Calculated properties

Within r2SCAN, In$_5$RhCe (P4/mmm) is found to have a ρλ along the worst axis of 35.2 ×10⁻¹⁶ Ω m².
Sr3Pd7Pt2 (R-3m) was studied in r2SCAN, where its C$_{abs}$/V of a small sphere in water (400–700 nm) equals 18 μm²/μm³ and its C$_{abs}$/V of a small sphere in water (700–1350 nm) equals 5.1 μm²/μm³.
Within r²SCAN+U, WCoCa$_2$O$_6$ (C2/m) is found to have an avg. Bader vol. (Ca) of 11.8 Å³, an avg. Bader vol. (Co) of 8.8 Å³, an avg. Bader vol. (W) of 8.3 Å³ and an avg. Bader vol. (O) of 12.8 Å³.
Within r²SCAN+rVV10, Ba$_6$N$_3$Br$_2$Cl (C2/m) is found to have an avg. Bader vol. (Ba) of 27.6 Å³, an avg. Bader vol. (N) of 21.6 Å³, an avg. Bader vol. (Br) of 37.7 Å³ and an avg. Bader vol. (Cl) of 34.0 Å³.
Within r2SCAN, Al$_3$AuSc$_2$ (R-3m) is found to have an intraband plasma frequency of 4.74 eV, a v$_F$,rms of 5.05 ×10⁵ m/s, a bulk resistivity × electron mean free path of 11.8 ×10⁻¹⁶ Ω m², a lowest Drude plasma frequency of 4.58 eV, a maximum plasma energy ħω_p of 5.04 eV and a ρλ product along the best axis of 10.4 ×10⁻¹⁶ Ω m².
Within r2SCAN, K3Mg2PdF9 (P-3m1) is found to have an electron effective mass of 12.00 m0.
Within r²SCAN+rVV10, KBrCl (C2/m) is found to have a bulk modulus B of 15 GPa.
Within r²SCAN+rVV10, Ba3Sr3Sb2As4 (P-62m) is found to have an arsenic electric field gradient (V$_{zz}$) of 31.7 ×10²¹ V/m², a (V$_{xx}$ − V$_{yy}$)/V$_{zz}$ at the As site of 0.00, an absolute value of eQV_zz/h at the arsenic nucleus of 238 MHz and a highest As NQR frequency of 119 MHz.
Within r²SCAN+SOC, C6H9FO4 (P212121) is found to have a SOC-induced valence-band spin splitting of 0.00 meV and a spin splitting of the conduction band of 0.00 meV.
When Sn (I41/amd) is measured, the volume is 27.05 Å³/atom (diffraction). Sn (Pm-3m) was studied in r2SCAN, where its volume equals 28.5 Å^3/atom.
Within r2SCAN, AlNi$_5$B$_2$ (Immm) is found to have a ρλ along the worst axis of 18.8 ×10⁻¹⁶ Ω m².
Within r²SCAN+rVV10, La8Si3Te4S (R-3m) is found to have a La-5d N(E$_F$) per eV per La atom of 0.49, a La-4f N(E$_F$) per eV per La atom of 0.060, a Si-3p N(E$_F$) per eV per Si atom of 0.12, a Te-5s N(E$_F$) per eV per Te atom of 0.002, a Te-5p N(E$_F$) per eV per Te atom of 0.064 and a S-3p N(E$_F$) per eV per S atom of 0.028.
MnCo3P4 (Pm) was studied in r2SCAN (remark: metallic, and in good metals electrons carry most of the heat), where its K/μ equals 1.43, its longitudinal wave speed c$_L$ equals 7.57 km/s, its shear wave velocity equals 4.55 km/s, its average elastic wave velocity v$_m$ equals 5.04 km/s, its Debye temperature θ$_D$ equals 667 K and its κ$_{ph}$,min equals 1.8 W/m-K.
YbBaPBr (R3m) was studied in r²SCAN+rVV10, where its CIELAB lightness L* equals 53, its CIELAB a* (+ red, − green) equals 1, its yellowness (b*) equals -2 and its CIE 1976 a,b chroma equals 3.
Within r²SCAN shifted to the HSE06 gap, Ti$_2$Zn$_2$CaO$_7$ (Imm2) is found to have a refractive index n (λ → ∞) of 2.04, a clamped-ion dielectric permittivity ε(∞) of 4.14, a real part of the complex refractive index at 589 nm of 2.09, a long-wavelength refractive-index anisotropy of 0.072, an optical anisotropy Δn (589 nm) of 0.083 and an Abbe number of 29.
Al$_{14}$Ni (P4$_2$/mnm) was studied in r2SCAN, where its average Ni Bader charge equals -1.83 e and its average Al Bader charge equals 0.13 e.
CeNa$_4$O$_4$ (C2/m) was studied in HSE06, where its calculated E$_g$ equals 3.82 eV.
Within r²SCAN shifted to the HSE06 gap, NaLi2GdBi2 (P-3m1) is found to have an ordinary refractive index at 589 nm of 3.72 and a refractive index at 589 nm for light polarized along c of 3.68.
Co$_3$Zr$_2$ (Fdd2) was studied in r2SCAN, where its ρλ along the worst axis equals 40.6 ×10⁻¹⁶ Ω m².
CuNiZr$_4$P$_2$ (Pm) was studied in r2SCAN, where its 3p orbital population per P atom (occupied states) equals 3.8 and its occupied P 3p band centre relative to E$_F$ equals -4.27 eV.
GePTe (Pnna) was studied in r²SCAN+rVV10 shifted to the HSE06 gap, where its refractive index n (λ → ∞) equals 3.11, its clamped-ion dielectric permittivity ε(∞) equals 9.64, its real part of the complex refractive index at 589 nm equals 3.75, its long-wavelength refractive-index anisotropy equals 0.131, its optical anisotropy Δn (589 nm) equals 0.348 and its direct absorption onset at α = 1 μm⁻¹ equals 1.89 eV.
Ti$_8$C$_3$N$_2$ (C2/m) was studied in r2SCAN, where its 3d orbital population per Ti atom (occupied states) equals 2.7, its occupied Ti 3d band centre relative to E$_F$ equals -2.53 eV, its 2p orbital population per C atom (occupied states) equals 3.4, its occupied C 2p band centre relative to E$_F$ equals -3.67 eV, its 2p orbital population per N atom (occupied states) equals 4.2 and its occupied N 2p band centre relative to E$_F$ equals -5.26 eV.
RuFe$_3$Ta$_2$ (P6$_3$/mmc) was studied in r2SCAN, where its net spin moment equals 0.00 μB per atom.
Ba5Al5Bi (P-6m2, hexagonal) was studied in r2SCAN, where its avg. Bader vol. (Ba) equals 31.1 Å³, its avg. Bader vol. (Al) equals 28.5 Å³ and its avg. Bader vol. (Bi) equals 62.4 Å³.